Calculated properties

compound  space group  case  theory  remark  result  experiment
3R-ZIS  -  $\mathrm{Sn_{In}}$ defect (6-fold site), 25% Sn substitution  PBE+D3(BJ)  -  a-axis lattice constant 3.892 Å; c-axis lattice parameter 36.82 Å; average distance from the dopant site to its 6 nearest neighbors 2.708 Å; change in average atomic volume 1.341 %  -
NbHf$_{3}$O$_{8}$  C222  -  PBEsol  -  a-axis lattice constant 5.628 Å; unit cell dimension b 10.29 Å; c-axis lattice parameter 5.622 Å; theoretical density 7.717 g/cm^3; ⟨d$_{NN}$⟩ 2.037 Å; mean Hf–neighbor distance (6 nearest neighbors) 2.071 Å  -
rutile ruthenium(IV) oxide  -  $\mathrm{As_{O}}$ defect, 1/16 substitution  PBEsol  -  a-axis lattice constant 4.590 Å; c-axis lattice parameter 3.092 Å; average distance from the dopant site to its 3 nearest neighbors 2.245 Å; change in average atomic volume 5.424 %  -
RbVF$_{3}$  Pm-3m  -  PBEsol  -  a-axis lattice constant 4.148 Å  a = 4.182 Å (diffraction)
MgZn$_{2}$O$_{3}$  P6$_{3}$mc  $\mathrm{Fe_{Zn}}$ defect (site 1 of 2), 1/12 substitution  PBEsol  -  a-axis lattice constant 3.259 Å; c-axis lattice parameter 15.52 Å; average distance from the dopant site to its 4 nearest neighbors 1.963 Å; change in average atomic volume 0.306 %  -
GaAl5N6  R3  -  PBE  -  a-axis lattice constant 5.442 Å; c-axis lattice parameter 15.18 Å  -
PdTeSe  P3m1  $\mathrm{P_{Se}}$ defect, 11.1% P substitution  PBEsol  -  a-axis lattice constant 3.900 Å; c-axis lattice parameter 4.830 Å; average distance from the dopant site to its 3 nearest neighbors 2.447 Å; change in average atomic volume -1.283 %  -
Mn$_{3}$AlC  Pm-3m  $\mathrm{B_{C}}$ defect, 25% B substitution  PBEsol  -  a-axis lattice constant 3.778 Å; average distance from the dopant site to its 6 nearest neighbors 1.926 Å; change in average atomic volume 1.590 %  -
ordered Mg$_{0.5}$Zn$_{0.5}$O  C2/m  $\mathrm{Al_{Zn}}$ defect (site 1 of 2), 1/9 substitution  PBE  -  a-axis lattice constant 13.32 Å; unit cell dimension b 3.046 Å; c-axis lattice parameter 6.057 Å; average distance from the dopant site to its 6 nearest neighbors 1.994 Å; change in average atomic volume 0.721 %  -
GaAl$_{2}$N$_{3}$  P3m1  -  LDA  -  a-axis lattice constant 3.112 Å; c-axis lattice parameter 15.08 Å  -
CuAu-ordered Al$_{0.5}$Ga$_{0.5}$N  -  -  PBEsol  -  a-axis lattice constant 3.142 Å; c-axis lattice parameter 4.424 Å  -
PbSn$_{4}$Te$_{5}$  I4/mmm  $\mathrm{Sb_{Sn}}$ defect (site 2 of 2), 25% Sb substitution  r2SCAN  doubtful: the cells may differ in a second way, such as a distortion that only some of them made, so their differences needn't come from the stated change  a-axis lattice constant 4.536 Å; c-axis lattice parameter 31.91 Å; average distance from the dopant site to its 6 nearest neighbors 3.182 Å; change in average atomic volume -0.216 %  -